Crystal & Symmetry & System & Method & Remark & Result & measured \\
\hline
2H-carborundum & #186 & - & HSE06 & - & calculated E$_g$^dir 5.088 eV & SiC (3C, F-43m): smallest direct gap 6.0 eV (298 K) \\
CaF2-type cobalt disilicide & - & [111] axis strained uniaxially by -2% & r²SCAN & - & a 5.299 Å; density 5.141 g/cc; avg. NN distance r$_{NN}$ 2.278 Å; minimum first-shell distance around Si 2.278 Å; maximum first-shell Si–neighbour separation r$_{max}$ 2.300 Å; average strain perpendicular to the loading direction 0.541 % & unstrained CoSi2 (Fm-3m): a = 5.365 Å (300 K); unstrained CoSi2 (cubic, Fm-3m): density 4.95 g/cm³ \\
orthorhombic Ga$_4$NAs$_3$ & #25 & - & PBEsol & - & lowest optical phonon frequency at Γ (imaginary shown as negative) 65.73 cm⁻¹ & - \\
Sc2AlHg & Fm-3m & - & HSE06 & - & average DOS within approximately ±0.2 eV of the Fermi level 0.540 states/eV per atom; Fermi-surface average of v$_F$ 4.310 10⁵ m/s; VRH shear modulus G 35.58 GPa; E$_{VRH}$ 93.35 GPa; C$_{11}$ 97.93 GPa; C$_{12}$ 74.98 GPa & - \\
trigonal NbMoSi$_4$C$_6$ & #156 & - & LAK & - & average DOS within approximately ±0.4 eV of the Fermi level 0.265 states/eV per atom; spin polarisation of the electronic states near the Fermi level 2.32 %; maximum atom-resolved spin moment 0.528 μ_B & - \\
hexagonal FrLuS$_2$ & #194 & - & r²SCAN & - & static dielectric constant κ 12 & - \\
CuAg8 & I4/mmm & - & HSE06 & doubtful & average DOS within approximately ±0.2 eV of the Fermi level 0.223 states/eV per atom & - \\
monoclinic SnGeSi$_2$O$_8$ & #12 & - & LDA & - & calculated E$_g$^dir 2.882 eV & - \\
orthorhombic Ba$_2$CdAs$_2$ & #36 & - & HSE06 & - & calculated E$_{gap}$ 1.0 eV & - \\
ScAgCuSn & F-43m & - & PBEsol & - & cell volume per atom 17 Å³/atom & - \\
rhombohedral Ti$_4$BN$_3$ & #166 & - & PBEsol & - & lowest optical phonon frequency at Γ (imaginary shown as negative) 165.7 cm⁻¹; phonon-limited basal-plane resistivity at room temperature 25.62 micro-ohm cm; phonon-limited resistivity along the c axis at room temperature 37.44 micro-ohm cm; electron-phonon coupling strength λ 0.532; mean free path of electrons at room temperature 5.950 nm & - \\
wolframite InTaO4 & P2/c & +1% biaxial strain in the (001) plane & HSE12s & - & lowest optical phonon frequency at Γ (imaginary shown as negative) 111.9 cm⁻¹ & - \\
triclinic KGaF$_3$ & #2 & - & PBEsol & - & formation energy -2.6 eV atom⁻¹ & - \\
TaAuCuZn & F-43m & - & HSE06 & - & average DOS within approximately ±0.2 eV of the Fermi level 0.373 states/eV per atom; Fermi-surface average of v$_F$ 5.576 10⁵ m/s; VRH shear modulus G 33.36 GPa; E$_{VRH}$ 93.93 GPa; C$_{11}$ 181.7 GPa; C$_{12}$ 163.8 GPa & - \\
Mg3Sc2 & R-3m & - & SevenNet-l3i5 (machine-learned potential) & without LO-TO splitting & highest optical phonon frequency at Γ 238 cm⁻¹ & - \\
Ca2Co2BSi & Immm & -3% biaxial strain in the (100) plane & HISS & - & calculated E$_{gap}$ 0.0 eV & - \\
rhombohedral Hf$_2$FeZn$_3$ & #166 & - & MACE-MPA-0 (machine-learned potential) & - & cell volume per atom 16 Å³/atom & - \\
monoclinic Zn$_4$Se$_3$Te & #8 & - & HSE06 & - & calculated E$_{gap}$ 1.8 eV & - \\
GeO2 & Fm-3m & - & r²SCAN & - & formation energy -1.0 eV atom⁻¹ & GeO2 (phase not stated): formation enthalpy -580 kJ/mol (298 K) \\
cubic Li$_2$TlSb & #225 & - & LDA & - & cell volume per atom 20 Å³/atom & - \\
hexagonal LuAuSi & #194 & - & MACE-MPA-0 (machine-learned potential) & - & bulk modulus K 99 GPa & - \\
CrB-type scandium monosilicide & - & - & HISS & - & lowest optical phonon frequency at Γ (imaginary shown as negative) 198.1 cm⁻¹ & - \\
ottemannite (ditin trisulfide) & #62 & [010] axis strained uniaxially by +1.5% & PET-MAD-S 1.6 (machine-learned potential) & - & cell volume per atom 25 Å³/atom & unstrained Sn2S3 (Pnma): volume 23.34 Å³/atom (diffraction) \\
orthorhombic Y$_3$GaSe$_2$ & #71 & - & HSE06 & - & average DOS within approximately ±0.2 eV of the Fermi level 0.162 states/eV per atom; VRH shear modulus G 46.78 GPa; E$_{VRH}$ 115.4 GPa; ν$_H$ 0.233; longitudinal wave velocity of the polycrystalline aggregate 4.909 km/s; polycrystalline shear wave velocity 2.896 km/s & - \\
tetragonal KCuCl$_2$ & #122 & - & PBEsol & - & Debye temperature derived from elastic moduli 192.6 K & - \\
tetragonal YNi$_2$Si$_2$ & #139 & - & r2SCAN+rVV10 & - & cell volume per atom 15 Å³/atom & volume 14.97 Å³/atom (diffraction) \\
orthorhombic Zr$_2$TiSiO$_8$ & #21 & - & GW (G0W0 from r2SCAN) & - & calculated E$_g$^dir 4.515 eV & - \\
monoclinic La$_2$AgAuIn$_2$Ga$_4$ & #5 & biaxial ε$_∥$ = -1.6%, (001) plane & r²SCAN & - & cell volume per atom 22 Å³/atom & - \\
trigonal PtTe$_2$ (platinum ditelluride) & #164 & under +0.75% shear between [1$\bar{1}$00] and [11$\bar{2}$0] & HSE06 & - & calculated E$_{gap}$ 0.0 eV & PtTe2 (layered 1T, P-3m1): band gap 0.5 eV (monolayer, scanning tunneling spectroscopy) \\
rhombohedral HfZrAsP & #160 & - & r²SCAN & - & formation energy -1.4 eV atom⁻¹ & - \\
cubic ZrFeRhGa & #216 & P = 12 GPa & LDA & - & lowest optical phonon frequency at Γ (imaginary shown as negative) 218.2 cm⁻¹ & - \\
CdSiP2 & I-42d & - & PBEsol & - & bulk modulus K 83 GPa & bulk modulus 97 GPa (chalcopyrite) \\